DFT results

We ran TASK on SbGaS2Se in Cm and found that its theoretical energy gap is 1.69 eV.

We ran BLYP on Bi2Si3O9 in P63/m and found that its theoretical smallest valence-to-conduction band gap at the same k-point is 3.684 eV.

We ran HSE06 on PbZrSn2O6 in P4mm (P = 7.5 GPa) (remark: doubtful) and found that its directionally averaged hole effective mass (harmonic mean) is 0.670 mₑ.

When IrTi in P4/mmm (-2.4% uniaxial deformation along [001]) is calculated with r2SCAN, the lattice parameter along the a axis is 2.945 Å, the lattice parameter c is 3.405 Å, the crystallographic density D_x is 13.50 g/cm^3, the average nearest-neighbor distance is 2.690 Å, the shortest Ir–neighbor distance in the first coordination shell is 2.690 Å and the d_max from Ir to its first coordination shell is 2.945 Å. As measured, unstrained IrTi (P4/mmm) has a = 2.925, c = 3.446 Å (diffraction).

When NiBa4AsO8 in Cmmm is calculated with SevenNet-0 (machine-learned potential), the G_VRH is 31.64 GPa, the isotropic Young's modulus in the Voigt–Reuss–Hill (VRH) scheme is 83.71 GPa, the Poisson's ratio (Voigt–Reuss–Hill average) is 0.323, the longitudinal sound velocity v_l (polycrystalline) is 4.449 km s⁻¹, the speed of sound (shear waves, polycrystal) is 2.277 km s⁻¹ and the θ_D^el is 302.9 K.

We ran HSE06 on CuAgPtCo in Pmm2 and found that its total magnetic moment per atom is 0.62 μ_B/atom.

When TiCo2Sn in P4/mmm (+1% biaxial strain in the (001) plane, other dimensions held) is calculated with HSE06 (remark: doubtful), the average DOS within approximately ±0.2 eV of the Fermi level is 0.154 states/eV per atom, the spin polarisation in the vicinity of the Fermi level is 50.29 % and the largest local magnetic moment (spin contribution) is 1.563 Bohr magnetons. Experimentally, unstrained TiCo2Sn (Fm-3m) has an ordered moment of 1.03 μB (for Co, Moment per Co).

When In7N2P5 in I-4m2 is calculated with GFN1-xTB (tight binding), the atomic volume is 23.8 Å^3/atom.